Simulation summary

## C₈H₆I₄ (P-1, no. 2), at 3 GPa
DD-r2SCANH results
calculated smallest direct gap: 3.817 eV

## CoCuAl₃ (I4mm, no. 107)
DFT (r2SCAN) results
remark: doubtful: a missing or small moment may come from starting with too little spin, or none
formation energy: -0.27 eV/atom

## I (iodine) (I4/mmm, no. 139), at 2 GPa
GAM results
calculated band gap: 0.00 eV
experimental value: I (phase not stated) at ambient pressure: band gap = 1.3 eV (approximate)

## La₄NiO₈ (Cmmm, no. 65), +1% uniaxial strain along [001]
DFT-PBEsol results
calculated band gap: 0.66 eV

## HgSe (mercury selenide) (I-43m, no. 217)
PET-MAD-S 1.6 (machine-learned potential) results
volume: 37.8 Å³/atom
experimental value: HgSe (F-43m): volume = 27.98 Å³/atom (diffraction)

## MgHfPd₂ (Fm-3m, no. 225)
DFT (r2SCAN) results
density of states within about 0.2 eV of the Fermi level: 0.543 states/eV per atom
mean Fermi velocity: 6.390 10⁵ m/s
shear modulus (Hill average): 43.64 GPa
Young's modulus (Hill average): 118.5 GPa
elastic constant C11: 179.2 GPa
elastic constant C12: 119.5 GPa

## C₁₂Cl₈N₄S₂ (C2/m, no. 12), at 3 GPa
vdW-DF-C09 results
volume: 14.1 Å³/atom

## Li₂ThBi₂ (P-3m1, no. 164)
DFT-PBEsol results
lowest optical phonon at the zone centre (negative if imaginary): 68.86 cm⁻¹

## VRh3 (Pm-3m), +1.6% biaxial strain in the (001) plane
MS-PBEl results
mean Fermi velocity: 5.008 10⁵ m/s
energy relative to the unstrained cell: 10.64 meV/atom
mean in-plane stress, positive in tension: 7.103 GPa

## Ni₅PbGe (P4/mmm, no. 123), on the lattice of Pt5PbGe
DFT (r2SCAN) results
bulk modulus: 27 GPa

## MnIr₃O₈ (R-3m, no. 166), +2% uniaxial strain along [11-20]
rev-vdW-DF2 results
magnetic moment: 0.20 μB/atom

## NbPt₂Co (P4/mmm, no. 123)
PBEsol+DMFT results
largest lasting moment of a d shell in the paramagnet: 0.196 μB
largest instantaneous moment of a d shell: 1.716 μB
mass enhancement of the quasiparticles: 1.275

## Li8Si (I4/mmm)
OFR2 results
density of states within about 0.2 eV of the Fermi level: 0.317 states/eV per atom

## CsCl-type PdCu
DFT (r2SCAN) results
elastic constant C44: 98.10 GPa
Poisson's ratio (Hill average): 0.366

## CdNiC₂O₆ (R-3, no. 148)
DFT (r2SCAN) results
magnetic moment: 0.20 μB/atom

## MgCuF₆ (C2/m, no. 12)
MS-PBEl results
calculated band gap: 0.00 eV

## CsMoSeO₆ (P312, no. 149)
MACE-MPA-0 (machine-learned potential) results
elastic constant C44: 6.31 GPa
Poisson's ratio (Hill average): 0.329
longitudinal speed of sound in a polycrystal: 3.730 km/s
transverse speed of sound in a polycrystal: 1.885 km/s
elastic Debye temperature: 240.2 K

## Pb4Bi4Se5Te5 (Pm), +2.4% biaxial strain in the (001) plane
LDA (VWN) results
calculated band gap: 0.38 eV

## ZnTeSe2 (C2/m)
r2SCAN+D3(BJ) results
formation energy: -0.25 eV/atom

## Cs₂LiYI₆ (Fm-3m, no. 225), +2% uniaxial strain along [110], other dimensions held
DFT-PBEsol results
remark: doubtful
hole mass (harmonic mean over directions): 0.857 m_e

## Sb₃S₃O₂ (I4/mmm, no. 139), -4.5% biaxial strain in the (001) plane
r2SCAN+D3(BJ) results
strain normal to the (001) plane: 4.028 %

## KHg₄Bi₃ (P4/mmm, no. 123), -1.5% biaxial strain in the (001) plane
DFT (r2SCAN) results
remark: doubtful
density of states within about 0.2 eV of the Fermi level: 0.380 states/eV per atom

## Pt4Co4Ga (I4/mmm)
DFT (r2SCAN) results
density of states within about 0.2 eV of the Fermi level: 0.600 states/eV per atom
spin polarisation near the Fermi level: -54.77 %
shear modulus (Hill average): 76.58 GPa
Young's modulus (Hill average): 204.6 GPa
elastic constant C11: 314.3 GPa
elastic constant C12: 128.1 GPa

## YSc₂Pd₃ (P4/mmm, no. 123)
SCAN results
density of states within about 0.2 eV of the Fermi level: 0.586 states/eV per atom